Calculated properties

When rhombohedral Ni₁₂GeSi₆ (#166) is calculated with PBE, the formation energy per atom is -0.3 eV atom⁻¹.
We ran r2SCAN+rVV10 on rhombohedral CsAgSc₂S₄ (#166) and found that its formation energy per atom is -1.7 eV atom⁻¹.
We ran r2SCAN+rVV10 on Na2CrMoN4 (I-4) and found that its formation energy per atom is -0.5 eV atom⁻¹.
When monoclinic Pb₂SbF₇ (#15) is calculated with PBE, the formation energy per atom is -2.3 eV atom⁻¹.
When monoclinic NaAgOs₂O₆ (#13) is calculated with r²SCAN, the formation energy per atom is -1.1 eV atom⁻¹.
We ran r²SCAN on rhombohedral CaPt₅Sn (#166) and found that its formation energy per atom is -0.6 eV atom⁻¹.
We ran r²SCAN on GdCoSi3 (I4mm) and found that its formation energy per atom is -0.6 eV atom⁻¹.
We ran r²SCAN on tetragonal Hf₄N₅ (#87) and found that its formation energy per atom is -1.9 eV atom⁻¹.
We ran HSE06 on KSiBO4 (P-6) and found that its formation energy per atom is -2.6 eV atom⁻¹.
We ran PBE on beta-dimolybdenum nitride (non-spin-polarized) and found that its formation energy per atom is -0.3 eV atom⁻¹. As measured, Mo2N (I41/amd) has a formation enthalpy of -81.9 kJ/mol (at 298 K, by combustion calorimetry).
We ran PBEsol on tetragonal TiNbCo₂Sn₂ (#115) and found that its formation energy per atom is -0.4 eV atom⁻¹.
We ran PBE on orthorhombic VCrB₃ (#63) and found that its formation energy per atom is -0.7 eV atom⁻¹.
We ran r²SCAN on spinel ZnGa2O4 (Fd-3m) and found that its formation energy per atom is -2.0 eV atom⁻¹.
When tetragonal Nb₄N₅ (#87) is calculated with PBE, the formation energy per atom is -1.0 eV atom⁻¹.
When monoclinic indium disilicate (#12) is calculated with HSE06, the formation energy per atom is -2.4 eV atom⁻¹.
We ran r²SCAN on tetragonal TlMnSe₂ (#119) and found that its formation energy per atom is -0.6 eV atom⁻¹.